Simulation summary

(010) orthorhombic Ga2AlAs3 surface [Imm2], 12.1 Å thick layer by PBE+D3(BJ) → electron affinity 4.16 eV
Zr2N2S [P63/mmc] by PET-OMAD-S (machine-learned potential) → atomic volume 14.2 Å³ per atom; vs observed: volume 14.47 Å³/atom (diffraction)
monoclinic B2NAs [C2/m], C_{N}, C doping level: 25% by PBE → density of electronic states g(E) within roughly 0.4 eV on either side of the Fermi level 0.161 states/eV per atom
rhombohedral Cs2HF [R-3m], neutral Va_{H}, relative to the pure elements, supercell of 28 atoms by PBEsol → defect formation energy 0.94 eV
B27 TiSi, Sb_{Si}, Sb doping level: 6.25% by PBE → density of electronic states g(E) within roughly 0.4 eV on either side of the Fermi level 0.419 states/eV per atom
(100) tetragonal Ca3H2I4 surface [I4/mmm], 17.9 Å thick layer by PBEsol → ionization potential 6.14 eV
Ga2AlP2As [I-4m2], Sn substituting for Ga, 1 in 10 by PBEsol → length of lattice vector a 3.927 Å, cell parameter along the c axis 16.66 Å, avg. dopant–NN distance (4 neighbors) 2.571 Å, relative change in mean atomic volume 1.781 %
trigonal CoCuSn2 [P-3m1], neutral Cu_{Co}, 36-site supercell by r2SCAN → density of electronic states g(E) within roughly 0.4 eV on either side of the Fermi level 0.551 states/eV per atom
(001) tetragonal Ru2Al3 surface [I4/mmm], 21.4 Å thick layer by PBEsol → work function 3.32 eV
trigonal Li2MnN2 [P-3m1], neutral Va_{Mn}, 45-site supercell by PBEsol → net μ_spin per cell 20 μ_B, maximum spin magnetic moment on a single atom 2.364 μ_B
Ta3WC4 [Pm-3m] by PBEsol → B0 356 GPa
LiZn, (001) thin film, approx. thickness 7 Å, Cd instead of the outermost Li by PBE (remark: doubtful) → density of electronic states g(E) within roughly 0.2 eV on either side of the Fermi level 0.321 states/eV per atom
monoclinic GaP [C2/m], at a (11-20) biaxial strain of -1% by r2SCAN → calculated maximum gap around the Fermi energy 1.015 eV, calculated energy of the lowest unoccupied state relative to the highest occupied state 1.015 eV; vs observed: unstrained GaP (phase not stated): band gap 2.24 eV (indirect, approximate)
(001) face-centered cubic Ru surface, 13.2 Å thick layer by PBEsol → mean NN distance 2.613 Å, vertical distance between the film's topmost and bottommost nuclei 11.14 Å, shortest nearest-neighbor distance 2.583 Å
orthorhombic V3MoO8 [Immm] by WC → net magnetic moment μ 0.34 μB per atom
SrRuO3 [Pnma], (001) surface, 5.6 Å film by PBE (remark: doubtful: differences from other cells or methods may come from unequal k-meshes, smearings or other settings) → maximum spin magnetic moment on a single atom 0.931 μ_B
monoclinic As2SSe2 [Cm], 2D sheet, N = 2 layers by PBE+D3(BJ) → mean NN distance 2.451 Å, thickness excluding van der Waals radii 12.46 Å, average interlayer distance d 6.606 Å
CaPbMo2O8 [I-4], V substituting for Mo (site 1 of 2), 1 in 4 by AM05 (remark: doubtful: it includes the strain energy of another functional's geometry) → ΔE_sub 0.70 eV
Li3PO4 [P-43n], Pb substituting for Li, 1 in 12 by HSE06@PBE → calculated maximum gap around the Fermi energy 3.618 eV, calculated energy of the lowest unoccupied state relative to the highest occupied state 1.896 eV, net μ_spin per cell 1 μ_B, maximum spin magnetic moment on a single atom 0.232 μ_B; vs observed: undoped Li3PO4 (γ, Pnma): band gap 8.0 eV (single crystal)
monoclinic NiPtCd2Al8 [P2/m] by PET-OMat-S (machine-learned potential) → B0 80 GPa
monoclinic Hf2SnS6 [C2/m] by LDA → directionally averaged hole effective mass (harmonic mean) 0.898 m_e
hexagonal ordered VSn0.25Ge0.75H [P-6m2] by PBEsol → formation energy -0.20 eV atom⁻¹
(10-10) trigonal PbCa2F6 surface [P-3m1], 6.8 Å thick layer by PBEsol → electron affinity 2.16 eV
IrPt, (010) thin film, approx. thickness 8 Å, Ni instead of the outermost Ir by PBE → work function 5.08 eV
rhombohedral ScCl3 [R-3], 2D sheet, N = 2 layers by vdW-DF-C09 → ionization potential 8.00 eV
Sb2Te3 [R-3m], sheet, 2 layers by LDA → ionization potential 4.95 eV
monoclinic Cd3Hg3Se2STe3 [Cm] by PBEsol → B0 46 GPa
(100) matlockite-type BaFI surface, 11.5 Å thick layer by PBE → surface energy 0.36 J/m2
(010) monoclinic Ga2Te3 surface [Cc], 14.2 Å thick layer by RPBE (remark: doubtful: it includes the strain energy of another functional's geometry) → surface energy 0.26 J/m2
GeBi3SbTe7 [P3m1], neutral O interstitial, 36-atom cell, from the pure elements by rVV10 → defect formation energy -0.62 eV
(001) orthorhombic NaO4Cl surface, 3.6 Å thick layer by PBEsol → ionization potential 7.42 eV
trigonal Ga3P2As [P3m1], neutral As_{P} (site 2 of 2), relative to the pure elements, supercell of 24 atoms by r2SCAN → defect formation energy 0.15 eV